Computed values

Crystal; Space group; System; Functional; Computed minimum direct band gap [eV]; measured
cubic BaTiO₃; Pm3̄m, no. 221; -; GW (G0W0@PBEsol); 3.312; band gap = 3.41 eV (thermal gap from high-temperature equilibrium conductivity (above 600 C), conductivity minimum vs PO2)
Sr₂HfPbO₆ (strontium hafnium lead oxide); Amm2, no. 38; -; GW (G0W0@PBE); 2.275; -
HfWO₅ (hafnium tungsten oxide); Pmn2₁, no. 31; -; TPSS; 0.943; -
AlN; F-43m; +1.5% biaxial strain in the (111) plane; PBEsol; 3.742; AlN (F-43m): smallest direct gap = 5.93 eV (film, spectroscopic ellipsometry)
InS (indium sulfide); -; 2D slab, +0.75% in-plane uniaxial strain perpendicular to the shortest lattice vector; PBE; 2.058; -
TiSiO₄; P2, no. 3; uniaxially strained by +0.75% along [010]; PBE0; 6.492; -
Bi₅SbTe₉; -; 2D slab, in-plane εxx = εyy = -0.5%; HSEsol; 1.564; -
Zn₂InAlO₅ (zinc indium aluminum oxide); P6₃/mmc, no. 194; biaxially strained by +2% in the (0001) plane, cell otherwise fixed; PBEsol; 1.488; -